Computed values

formula	symmetry	case	functional	remark	highest zone-center phonon [cm-1]	observed
BaSbAs	Amm2	-	PET-MAD-S 1.6 (machine-learned potential)	without LO-TO splitting	210	-
Y3GaO	Pm-3m	-	MACE-MPA-0 (machine-learned potential)	without LO-TO splitting	378	-
PdPbF6	R-3	(0001) plane strained biaxially by -2%	DFT (PBEsol)	without LO-TO splitting	550	-
V5Pd	Cmmm	-	DFT (r2SCAN)	without LO-TO splitting	292	-
orthorhombic Sb2Se3	Pnma	-1% uniaxial strain along [001]	MACE-MPA-0+D3(BJ) (machine-learned potential)	without LO-TO splitting	202	unstrained Sb2Se3 (orthorhombic Pbnm, Pnma): highest zone-centre phonon = 213.3 cm⁻¹ (single crystal, Raman spectroscopy)
wurtzite ZnSe	P63mc	(11-20) plane strained biaxially by +1%	DFT (PBEsol)	without LO-TO splitting	209	unstrained ZnSe (zinc blende, F-43m): highest zone-centre phonon = 205 cm⁻¹ (powder, 300 K, Raman scattering)
Cu2InGaSeTe3	P1	pressurized to 6 GPa	PET-OMat-S (machine-learned potential)	without LO-TO splitting	238	-
LaNiAl3	I4mm	-	SOGGA	without LO-TO splitting	327	-
LuScO2S	P4mm	-	DFT (r2SCAN)	without LO-TO splitting	598	-
Al2NP	R3m	-	N12	without LO-TO splitting	658	-
CaAgRhH6	F-43m	under uniaxial strain of +1.5% in the [001] direction, other dimensions fixed	DFT (PBEsol)	without LO-TO splitting	1901	-
SnSTe	I212121	-2% uniaxial strain along [100]	DFT (r2SCAN)	without LO-TO splitting	325	-
Sr2PtAl	R3m	+2% uniaxial strain parallel to [11-20]	optB88-vdW	without LO-TO splitting	291	-
Cd2Hg3S3Se2	Imm2	(001) plane strained biaxially by +1.2%	DFT (PBEsol)	without LO-TO splitting	259	-
Y2InN	P63/mmc	-	DFT (PBEsol)	without LO-TO splitting	383	-
TiZnAl	P-6m2	-	DFT (LDA)	without LO-TO splitting	385	-
Cu3Sc3SiSe8	P-4	(001) plane strained biaxially by -2.4%	DFT (r2SCAN)	without LO-TO splitting	404	-
In5AlAs6	P3m1	-	DFT (r2SCAN)	without LO-TO splitting	355	-
InAl2P2Bi	Cm	-	DFT (PBEsol)	without LO-TO splitting	430	-
hcp Fe	P63/mmc	+2.25% shear strain between [0001] and [1-100]	hybrid DFT (HSE06)	without LO-TO splitting	343	-
Hg2PbSSe2	P3m1	-	DFT (r2SCAN)	without LO-TO splitting	261	-
LiLu2RuO6	P21/c	-2.4% uniaxial strain along [010], other dimensions held	DFT (PBEsol)	without LO-TO splitting	690	-
Mg4Bi6O13	Amm2	-	DFT (r2SCAN)	without LO-TO splitting	679	-
Na2PtS2	Cmc21	-	DFT (r2SCAN)	without LO-TO splitting	356	-